DFT results

Within r²SCAN, PdSe (space group P63mc, No. 186) is found to have a formation enthalpy of -0.12 eV/atom.
Cr5FeSe3Te3 (space group P3m1, No. 156) was studied in r²SCAN, where its net magnetization equals 1.79 μB/atom.
TaWSe2Te2 (space group P3m1) (-0.75% biaxial strain in the (0001) plane) was studied in PBE+D3(BJ), where its unit cell dimension a equals 3.402 Å, its unit-cell parameter c equals 26.65 Å, its density equals 9.674 g/cm³, its average nearest-neighbor distance ⟨dNN⟩ equals 2.645 Å, its shortest bond length from W to its first coordination sphere equals 2.548 Å and its distance from tungsten to the furthest atom in its first coordination sphere equals 2.716 Å.
Within PBEsol, Ga2InO6Sc (space group P3m1, No. 156) (remark: without LO-TO splitting) is found to have a highest Γ-point phonon frequency of 709 cm⁻¹.
ErNi4Ag (space group F-43m) was studied in PBEsol, where its max. atomic spin moment ms equals 2.604 μ_B.
TiVO4 (space group P-421m) (+3% biaxial strain in the (100) plane) was studied in MACE-MPA-0 (machine-learned potential), where its mean atomic volume equals 10.8 Å3/atom.
AlAs (+1.5% (001) biaxial strain) was studied in PBE, where its energy relative to the unstrained structure equals 3.372 meV atom⁻¹ and its average in-plane normal stress (+ tensile, − compressive) equals 1.527 GPa.
Within MACE-MPA-0 (machine-learned potential), HfMgO8Ta2 (space group P2, No. 3) is found to have a Voigt–Reuss–Hill shear modulus of 71.26 GPa, a VRH-averaged elastic modulus E of 185.9 GPa, a VRH Poisson's ratio of 0.304, a longitudinal sound speed in the polycrystalline material of 5.609 km s⁻¹, a transverse acoustic velocity vT in polycrystalline form of 2.975 km s⁻¹ and a Debye temperature (elastic) of 433.5 K.
SnSiC2 (space group P-4m2) was studied in PBE, where its mean atomic volume equals 13.2 Å3/atom.
Within PBE+D4, ordered Cd0.5Zn0.5O (space group P3m1, No. 156) (remark: doubtful: so small a gap may close between the k-points) is found to have a theoretical bandgap energy of 0.03 eV.
Within HSE06, a sheet of ordered SnS0.5Se0.25Te0.25 (using the Ge4S2SeTe cell parameters) is found to have a theoretical bandgap energy of 1.41 eV.
Within PBE, BeCd2Se2Te (space group P3m1, No. 156) (remark: without LO-TO splitting) is found to have a highest Γ-point phonon frequency of 496 cm⁻¹.
Within rigid-ion Morse (force field), rutile GeO2 (+2.4% (001) biaxial strain) is found to have a mean atomic volume of 9.7 Å3/atom. Experiment gives unstrained GeO2 (P42/mnm) a volume of 9.26 Å³/atom (diffraction).
Within SevenNet-0 (machine-learned potential), ordered In0.75Ga0.25H3 (space group R-3m, No. 166) is found to have a B0 of 21 GPa.
Within MACE-MPA-0 (machine-learned potential), AlO4ScZn (space group R3m, No. 160) is found to have an elastic constant C44 of 50.36 GPa.
Within LDA, ordered Ge2.5Si0.5N4 (space group F-43m, No. 216) is found to have a CBM effective mass of 0.37 m0.